1. Sr2ScSbO6 (No. 87): r2SCAN + SOC valence spin splitting 0.00 meV, valence spin splitting coefficient α 0.00 eV Å, conduction spin splitting 0.00 meV, conduction spin splitting coefficient α 0.00 eV Å
2. Cs2Pd2NpTe4 (No. 12), 237Np Mössbauer spectrum: r2SCAN+rVV10 isomer shift against NpAl2 (Np) 13 mm/s
3. Cs2AgPdF6 (No. 225): r²SCAN mean Bader charge (Cs) 0.92 e, mean Bader charge (Ag) 0.97 e, mean Bader charge (Pd) 1.46 e, mean Bader charge (F) -0.71 e
4. SrZnO2 (No. 62): HSE calculated band gap 3.85 eV [lab value: SrZnO2 (Pnma): band gap = 3.95 eV (nanostructure, optical absorption edge)]